Ag3SrF12 (space group No. 167)
functional: r2SCAN meta-GGA
main component Vzz of the EFG tensor at Ag: -15.3 ×10²¹ V/m²
quadrupole asymmetry parameter for silver: 0.17
main component Vzz of the EFG tensor at Sr: 4.47 ×10²¹ V/m²
quadrupole asymmetry parameter for strontium: 0.00
magnitude of CQ(Sr): 32.9 MHz
highest nuclear quadrupole resonance frequency of strontium: 5.49 MHz

ScTa2Pt9 (space group P4/mmm)
functional: r2SCAN meta-GGA
electronic density of states N(EF) with SO coupling: 0.55 per eV per atom
cohesive energy with SOC: 6.25 eV/atom

GaInSe3 (space group No. 169)
functional: r2SCAN+rVV10
incompressibility: 33 GPa

TiLaSe3 (space group No. 62)
functional: r2SCAN meta-GGA
nearest-neighbour Ti–Se distance: 2.52 Å
nearest-neighbour La–Se distance: 3.07 Å

SnIn2GeBr6 (space group No. 99)
functional: r2SCAN+rVV10
mean atomic volume: 36.0 Å^3/atom

Al3Fe3Cr2 (space group No. 71)
functional: r2SCAN meta-GGA
occupation n_3d per Cr atom: 5.1
mean energy of the filled chromium 3d states measured from the Fermi level: -2.64 eV
occupation n_3d per Fe atom: 7.0
mean energy of the filled iron 3d states measured from the Fermi level: -2.12 eV
occupation n_3p per Al atom: 2.4
mean energy of the filled aluminum 3p states measured from the Fermi level: -3.97 eV

AgAcRaS3 (space group No. 12)
functional: r2SCAN+rVV10
occupation n_4d per Ag atom: 9.9
centroid of the occupied Ag 4d PDOS (E_VBM = 0): -2.92 eV
occupation n_6d per Ac atom: 1.9
occupation n_5f per Ac atom: 0.5
centroid of the occupied Ac 5f PDOS (E_VBM = 0): -2.58 eV
occupation n_3p per S atom: 5.0

BeS (space group No. 186)
functional: r2SCAN meta-GGA
incompressibility: 97 GPa
observed: BeS (F-43m): bulk modulus = 105 GPa

Sr5Ga5Bi (space group P-6m2)
functional: r2SCAN meta-GGA
imaginary part of the dielectric constant due to interband transitions at 0.5 eV: 26
imaginary part of the dielectric constant due to interband transitions at 0.75 eV: 22
imaginary part of the dielectric constant due to interband transitions at 1 eV: 19
imaginary part of the dielectric constant due to interband transitions at 1.25 eV: 29
imaginary part of the dielectric constant due to interband transitions at 1.5 eV: 33
imaginary part of the dielectric constant due to interband transitions at 2 eV: 22

IrAgF5 (space group No. 15)
functional: r2SCAN meta-GGA
Néel temperature: 8.4 K
magnetic ordering temperature in the mean-field approximation: 15 K
TCW: 6.9 K
magnon energy bandwidth: 15 meV
fastest spin-wave speed: 2.1 km/s
minimum magnon velocity v_min: 0.54 km/s

GaMg2CuS4 (space group No. 121)
functional: GW (G0W0@r2SCAN)
quasiparticle weight at the valence band maximum: 0.71
renormalisation factor Z at the conduction-band minimum: 0.80

MnAgRbCl4 (space group No. 11)
functional: HSE06 hybrid DFT
calculated minimum direct band gap: 4.42 eV

ordered Ba1.5Sr3.5Ga2 (space group No. 12)
functional: r2SCAN meta-GGA
mean net atomic charge of Ba from Bader analysis: 0.98 e
mean net atomic charge of Sr from Bader analysis: 1.01 e
mean net atomic charge of Ga from Bader analysis: -2.46 e

NbTaZr2Ge2 (space group No. 71)
functional: r2SCAN meta-GGA
electronic density of states N(EF) with SO coupling: 0.44 per eV per atom

GaSr2Si2 (space group No. 12)
functional: r2SCAN meta-GGA
reflection dip wavelength λ_dip: 700 nm
reflectivity at the dip wavelength: 34 %

Sn3Ir4MgLa2 (space group No. 115)
functional: r2SCAN meta-GGA
σ_abs/V for a small spherical nanoparticle in water at λ = 400–700 nm: 15 μm²/μm³
σ_abs/V for a small spherical nanoparticle in water at λ = 700–1350 nm: 6.1 μm²/μm³

TiMo4 (space group R-3m)
functional: r2SCAN meta-GGA
resistivity–mean free path product along the worst axis: 14.2 ×10⁻¹⁶ Ω m²

CaSnSiO5 (space group C2/c)
functional: r2SCAN shifted to the HSE06 gap
direct absorption edge (α = 1 μm⁻¹): 5.88 eV
calculated energy difference ΔE (absorption onset minus band gap): 0.55 eV
direct absorption edge (α = 10 μm⁻¹): 6.64 eV
α at 589 nm (direct transitions only): 0.00 per μm
maximum theoretical PV efficiency for a 0.5-micrometer-thick absorber (direct absorption only): 0.0 %

KCaMnBr6 (space group P-31c)
functional: r2SCAN+U+rVV10
mean atomic volume: 32.9 Å^3/atom

AuPt4Sr2As3 (space group No. 115)
functional: r2SCAN meta-GGA
unscreened plasma energy of the conduction electrons: 4.24 eV
lowest principal unscreened plasma frequency: 3.16 eV
ħω of the lowest plasmon: 13.29 eV
percentage of solar radiation absorbed by an opaque slab: 47 %
visible light transmittance of a 10 nm film: 28 %
spectral width of the indefinite-permittivity range: 0.00 eV

Np2TlF8 (space group No. 12)
functional: r2SCAN+U
magnetic moment per atom: 0.00 μB/atom

AlZnAgY (space group No. 216)
functional: r2SCAN meta-GGA
occupation n_3p per Al atom: 2.8
mean energy of the filled aluminum 3p states measured from the Fermi level: -3.02 eV

TlSiF5 (space group Imm2)
functional: r2SCAN meta-GGA
electron mass parallel to the a-axis: 0.70 m₀
electron effective mass along the b axis: 0.74 m₀
electron effective mass along the c axis: 0.85 m₀

C6H12PN3 (space group R3m)
functional: r2SCAN+rVV10
energy offset between the first and second valence bands: 0.00 eV

Co2Zr2Sc (space group No. 127)
functional: r2SCAN meta-GGA
calculated bandgap energy: 0.00 eV

RuNiSr2O6 (space group No. 225)
functional: r2SCAN+U
reflectivity (450 nm): 41 %
reflectivity (550 nm): 37 %
reflectivity (633 nm): 30 %
reflectivity (650 nm): 29 %

Mn4Al13Si4 (space group F-43m)
functional: r2SCAN meta-GGA
real dielectric function ε1(633 nm): 8.4
imaginary part of the dielectric function at 633 nm: 24

GdAl2Si2 (space group P-3m1)
functional: r2SCAN meta-GGA
unscreened plasma frequency: 4.45 eV
√⟨v_F²⟩: 6.72 ×10⁵ m/s
figure of merit ρ0λ: 18.1 ×10⁻¹⁶ Ω m²
lowest plasma frequency ωp: 1.85 eV
highest plasma frequency ωp in any direction: 5.29 eV
ρ × λ (best axis): 13.1 ×10⁻¹⁶ Ω m²

Ru3Mo (space group No. 25)
functional: r2SCAN meta-GGA
incompressibility: 318 GPa

Ag2SO4 (space group No. 121)
functional: r2SCAN meta-GGA
occupation n_4d per Ag atom: 9.9
centroid of the occupied Ag 4d PDOS (E_VBM = 0): -2.32 eV
occupation n_3p per S atom: 1.2
centroid of the occupied S 3p PDOS (E_VBM = 0): -7.89 eV
occupation n_2p per O atom: 4.9
centroid of the occupied O 2p PDOS (E_VBM = 0): -4.75 eV

CuYSrSi3 (space group No. 69)
functional: r2SCAN meta-GGA
nearest-neighbour Cu–Si distance: 2.28 Å
shortest Si–Si distance: 2.32 Å
nearest-neighbour Y–Si distance: 3.11 Å
nearest-neighbour Sr–Cu distance: 3.18 Å

Sc2Ni9Al (space group P4/mmm)
functional: r2SCAN meta-GGA
incompressibility: 173 GPa